Task: estimate the DFT-PBE result for MgCd$_2$ZnS$_4$ in P3m1.
Answer: volume 24.1 Å³/atom

Task: estimate the r2SCAN+rVV10 result for ZrHfO$_4$ in P-4m2 (ε$_{biax}$ = +1% in the (001) plane).
Answer: computed band gap 4.57 eV

Q: What does DFT-PBEsol give for trigonal lithium niobate (ε_[0001] = -0.8%, uniaxial)?
A: The volume is 10.5 Å³/atom.
In experiments on unstrained LiNbO3 (R3c), the volume is 10.62 Å³/atom (293 K, diffraction).

Task: estimate the LAK result for W$_3$MoCrN$_5$ in P3m1 (ε_[0001] = +1%, uniaxial).
Answer: density of states within about 0.2 eV of the Fermi level 0.471 states/eV per atom and spin polarisation near the Fermi level 19.64 %

Task: estimate the DFT-PBEsol result for Ba$_2$PbBi$_2$ in Cmc2$_1$.
Answer: density 7.474 g/cm³, mean distance to the nearest neighbour 3.257 Å, lattice constant a 4.894 Å, lattice constant b 21.54 Å, lattice constant c 7.587 Å and mean distance from the Bi site to its first shell of neighbours 3.099 Å

Task: estimate the PBE0@PBE result for Ga4AlAs5 in Cm (+2% uniaxial strain along [010]).
Answer: computed band gap 1.48 eV
Experimentally, Al0.2Ga0.8As (alloy, F-43m) has a band gap of 1.7 eV (film, host layers of quantum well solar cell).

Q: What does DFT-PBE give for an isolated sheet of AsNbTe$_4$?
A: The energy of formation is -0.05 eV/atom.

Task: estimate the DFT-PBE result for Ti$_4$CN in I-4m2 (ε_[100] = -2%, uniaxial).
Answer: density of states within about 0.2 eV of the Fermi level 0.514 states/eV per atom

Task: estimate the DFT-PBE result for Co2NiSi6 in I4/mmm (-2.4% biaxial strain in the (001) plane).
Answer: strain normal to the (001) plane 3.080 %

Task: estimate the DFT-PBE result for MnTe2 in Pa-3.
Answer: density 6.909 g/cm³, mean distance to the nearest neighbour 2.751 Å, lattice constant a 6.681 Å and mean distance from the Mn site to its 6 nearest neighbours 2.751 Å
As measured, it has a density of 6.15 g/cm³ (from lattice constant) and a = 6.952 Å (pyrite type).

Q: What does PBEsol0 give for Cs2Pb2Cl3IBr2 in Pmm2 (+2% biaxial strain in the (001) plane, other dimensions held)?
A: The computed band gap is 3.00 eV.

Task: estimate the DFT-r2SCAN result for AlB2-type calcium disilicide (remark: doubtful).
Answer: mean Fermi velocity 7.080 10⁵ m/s